Sn2BiSbSe5 (space group Cm, monoclinic) by r2SCAN -> mean interatomic distance between selenium and its 4 nearest neighbouring atoms 2.923 Å
ordered Mg0.5Zn0.5Te (100) surface (space group Pnma, orthorhombic), t_film = 11.2 Å by HLE16 -> valence band maximum below the vacuum level 6.71 eV
PrCu2Ge2 (space group I4/mmm, tetragonal) by PBEsol+SOC -> DOS near EF (about ±0.4 eV) 1.383 states/eV per atom, largest atomic spin magnetic moment 1.860 μB, largest orbital moment magnitude on any atom 1.551 μB [measured: ordered moment = 2.53 μB (for Pr)]
ordered GaSe0.5S0.5 (space group R3m, rhombohedral), nanosheet, 1 layer thick by rev-vdW-DF2 (remark: doubtful) -> valence band maximum below the vacuum level 6.12 eV
ordered In0.2Al0.8N (space group Imm2, orthorhombic), neutral In antisite on the Al site (site 1 of 2), 50 atoms per supercell by PBEsol -> theoretical largest eigenvalue gap in the neighborhood of the Fermi level 2.036 eV, theoretical occupied-unoccupied gap 2.036 eV [measured: In0.2Al0.8N (alloy, P63mc): band gap = 4.24 eV (film, along c, 300 K, spectroscopic ellipsometry)]
ordered In0.75Ga0.25Se0.25S0.75 (space group Pm, monoclinic), neutral vacant S site (next to 3 In), 32 atoms per supercell, pure elements as reference by HSE06 -> formation energy E_f 2.39 eV
Y3AuAl3Si2 (space group P31m, trigonal), neutral vacant Al site, 54 atoms per supercell, pure elements as reference by TM (remark: doubtful: it includes the strain energy of another functional's geometry) -> formation energy E_f 1.13 eV
Ni3Ge (space group Pmmn, orthorhombic) by PBEsol -> cell volume per atom 11.0 Å^3/atom
silver aluminium telluride (AgAlTe2) (space group I-42d, tetragonal), Ru-for-Ag substitution, on 1 of 8 sublattice sites by MACE-MPA-0+D3(BJ) (machine-learned potential) -> substitution energy E_sub 1.89 eV
HfCo2Al (space group Fm-3m), neutral Co-on-Al antisite, 32-atom cell by r2SCAN -> mean radial shift ⟨Δr⟩ of the defect's first neighbours (negative if inward) 0.003 Å, maximum atomic displacement in the host lattice 0.015 Å
Ti3Co2 (space group P4/mmm, tetragonal) by PBEsol -> unit-cell edge length a 2.944 Å, unit-cell parameter c 15.47 Å
Al3N2As (space group P3m1, trigonal), neutral vacant N site (site 1 of 4), 48 atoms per supercell, pure elements as reference by HSE06 (remark: doubtful: it includes the strain energy of another functional's geometry) -> formation energy E_f 3.56 eV
GaAl4N5 (space group I-4), (100) surface, 7.0 Å film by rSCAN -> electron affinity 5.16 eV
MgBeZn2Te4 (space group Pm, monoclinic) by vdW-DF2 -> incompressibility 37 GPa
NbPdSi (space group Pnma, orthorhombic), Pb-for-Nb substitution, doped with 12.5% lead by r²SCAN-L -> DOS near EF (about ±0.4 eV) 0.596 states/eV per atom
NaAg2AsO4 (space group I-42m), (100) surface, 12.3 Å film by HISS -> theoretical direct band gap 2.899 eV